GGA-PBEsol predicts that ZrTiTa2Mo6 [Amm2] (-1.5% biaxial strain in the (001) plane) has a density of states within about 0.2 eV of the Fermi level of 0.815 states/eV per atom, an energy relative to the unstrained cell of 7.383 meV/atom and a mean in-plane stress, positive in tension of -5.093 GPa. In the lab, unstrained ZnO (P63mc) shows a volume of 11.90 Å³/atom (293 K, diffraction). AM05 gives wurtzite ZnO [P6_3mc] (-0.8% biaxial strain in the (10-10) plane) a volume of 11.7 Å³/atom. r2SCAN+rVV10 predicts that Au2Tl2I3Br5 [P1] has a mean distance from I to its nearest neighbour of 2.619 Å. r²SCAN gives YScB4 [Immm] a volume of 11.1 Å³/atom. r2SCAN+SOC gives LuHfN [P-6m2] a calculated band gap of 0.00 eV. GGA-PBEsol predicts that MgAgPdZn [F-43m] (on the lattice of MgRhPdZn) has a phonon-limited resistivity at 300 K of 4.1 μΩ cm. SCAN predicts that PtZn2 [I4/mmm] has a density of states within about 0.2 eV of the Fermi level of 0.319 states/eV per atom and a mean Fermi velocity of 8.077 10⁵ m/s. HSE gives Cs2GeP2 [Ibam] a volume of 34.8 Å³/atom. GGA-PBEsol predicts that Nb2Zr4B3C [C2] has an energy of formation of -0.44 eV/atom. GGA-PBEsol predicts that BaSr2Y4O9 [R3] has a mean electronic relative permittivity of 4.069, a long-wavelength refractive index (mean over directions) of 2.017 and a birefringence (extraordinary less ordinary index) of 0.016. GGA-PBEsol gives IrPdCuAl [F-43m] (-1% uniaxial strain along [110]) (remark: without LO-TO splitting) a top optical phonon of 307 cm-1. Measurements on Cd0.5Zn0.5S0.5Se0.5 (wurtzite, P63mc) find a band gap of 2.45 eV (film, 300 K, optical transmission). GW (G₀W₀@r2SCAN) predicts that CdZnSSe [P-4m2] has a calculated smallest direct gap of 2.188 eV. GGA-PBEsol predicts that BeLi2SiTe4 [I-4] has a long-wavelength refractive index (mean over directions) of 2.690. SCAN predicts that Rh2CuAl5 [Pm] (remark: doubtful: it includes the strain energy of another functional's geometry) has an energy of formation of -0.68 eV/atom. HSE gives AlBN2 [P3m1] a calculated band gap of 5.59 eV. HSE predicts that K2Mg2PAs [P4mm] (remark: doubtful: it includes the strain energy of another functional's geometry) has an energy of formation of -0.76 eV/atom. r²SCAN gives Ca4AsTe2Cl [I4/mmm] a lowest optical phonon at the zone centre (negative if imaginary) of 46.47 cm⁻¹, a mean electronic relative permittivity of 5.551 and a long-wavelength refractive index (mean over directions) of 2.356. r²SCAN gives Y2LuAlO [P4/mmm] (at 5 GPa) a volume of 19.5 Å³/atom. RS-DDH gives LiGaSnS4 [I-4] a calculated band gap of 3.75 eV. GGA-PBEsol gives CsK2BiF6 [R3] a bulk modulus of 25 GPa. GGA-PBEsol predicts that Ag2Al2STe2Se [C2] has a volume of 25.7 Å³/atom. MVS gives MgCd2SSe2 [P3m1] a mean electron mass of 0.26 m_e. MS-PBEl predicts that Zr2GeN [P63/mmc] has a density of states within about 0.2 eV of the Fermi level of 0.396 states/eV per atom. r²SCAN predicts that Mg2Cd2SSe3 [P3m1] (remark: without LO-TO splitting) has a top optical phonon of 356 cm-1. r²SCAN gives MgLuPt2Al2 [P-3m1] (on the lattice of MgLaPt2Al2) a density of states within about 0.2 eV of the Fermi level of 0.477 states/eV per atom, a Drude plasma energy (mean over directions) of 5.466 eV, a Drude plasma energy (in the basal plane) of 6.080 eV, a Drude plasma energy (along c) of 3.963 eV, a resistivity times mean free path, ρλ (mean over directions) of 11.98 10⁻¹⁶ Ω m² and a resistivity times mean free path, ρλ (in the basal plane) of 10.63 10⁻¹⁶ Ω m². rev-vdW-DF2 gives Bi2S2Se [R-3m] (-0.8% uniaxial strain along [1-100]) a lowest optical phonon at the zone centre (negative if imaginary) of 45.58 cm⁻¹. GGA-PBEsol predicts that YZrZn2 [P4/mmm] (remark: without LO-TO splitting) has a top optical phonon of 175 cm-1. PET-OMAD-S (machine-learned potential) gives HfZrBi [I4/mmm] a bulk modulus of 101 GPa. r²SCAN predicts that GaAl7N8 [Cmmm] has a volume of 8.4 Å³/atom. GGA-PBEsol predicts that Fr2AsOF5 [I4mm] has a mean electron mass of 0.70 m_e. LDA gives V2Ru2Pt3Au [Fmmm] (remark: doubtful: it includes the strain energy of another functional's geometry) an energy of formation of -0.22 eV/atom. vdW-DF2 gives InAl3N3As [R3m] a density of states within about 0.2 eV of the Fermi level of 0.117 states/eV per atom.